When MoO3 (Cmcm) (-2% uniaxial strain along [100]) is calculated with r2SCAN+rVV10, the computed band gap E_g is 0.3 eV. Experiment gives unstrained MoO3 (orthorhombic layered, Pnma) a band gap of 3.0 eV.
We ran PET-OMAD-S (machine-learned potential) on Al₃Nb₄ (I4/mmm) (remark: without LO-TO splitting) and found that its highest phonon wavenumber at q = 0 (without LO–TO splitting) is 296 cm^-1.
When Sc₃YO₆ (R3̄) is calculated with PBEsol, the computed lowest direct bandgap is 4.153 eV.
When C₆H₆N₂O₂Te (P1̄) (-1% biaxial strain in the (001) plane) is calculated with r2SCAN+D3(BJ), the a is 4.844 Å, the b is 6.110 Å, the lattice parameter c is 13.17 Å, the density is 2.301 g/cm³, the average nearest-neighbour interatomic distance is 1.184 Å and the shortest center-to-vertex distance in the O coordination polyhedron is 0.991 Å.
When AlCu₄ (P2₁3) (-2% biaxial strain in the (110) plane) is calculated with r2SCAN (remark: doubtful), the DOS near E_F (about ±0.4 eV) is 0.282 states/eV per atom.
When Ta₁₀Si₆C (P3̄1m) is calculated with vdW-DF3-opt1, the DOS near E_F (about ±0.4 eV) is 0.425 states/eV per atom.
When ZrCo6Si6 (P6/mmm) is calculated with GFN1-xTB (tight binding), the volume per atom is 13 Å^3/atom.
We ran vdW-DF3-opt2 on ZnSc₂ (I4/mmm) and found that its DOS near E_F (about ±0.2 eV) is 1.422 states/eV per atom and its mean Fermi velocity ⟨v_F⟩ is 1.820 10⁵ m/s.
When PtCoTi₂Si₂ (R3m) is calculated with HSE06, the volume per atom is 16 Å^3/atom.
We ran PBEsol on SnTi₃O (Pm3̄m) and found that its magnetization M is 0.4 Bohr magnetons per atom.
We ran PBEsol on Yb₄P₂O (I4/mmm) and found that its lowest ω_opt(Γ) (< 0 if imaginary) is 53.85 cm^-1, its onset energy of strong light absorption (abs. coeff. 10/μm) is 1.995 eV, its reflectance at 589 nm is 32.62 %, its refractive index at a wavelength of 589 nm is 3.552, its extinction coefficient k at 589 nm is 0.605 and its refractive index at a wavelength of 193 nm is 1.565.
When In₂Al₃N₂Sb₃ (Cm) is calculated with PET-OMat-S (machine-learned potential), the volume per atom is 23 Å^3/atom.
We ran evGW0@r2SCAN on GeCl3 (R-3) (at 1 GPa) and found that its onset energy of strong light absorption (abs. coeff. 10/μm) is 6.936 eV and its extinction coefficient k at 589 nm is 0.000.
We ran rVV10 on Sn₃TaSSe₇ (P3m1) and found that its C33 is 38.09 GPa, its C44 is 9.94 GPa and its Poisson's ratio (Voigt–Reuss–Hill average) is 0.274.
When Hg₃Cd₅Se₆Te₂ (R3m) is calculated with CAM-B3LYP, the computed band gap E_g is 2.3 eV.
When YbH₄P₂ (I4₁/amd) is calculated with PBEsol, the electron effective mass m* is 0.45 m_0.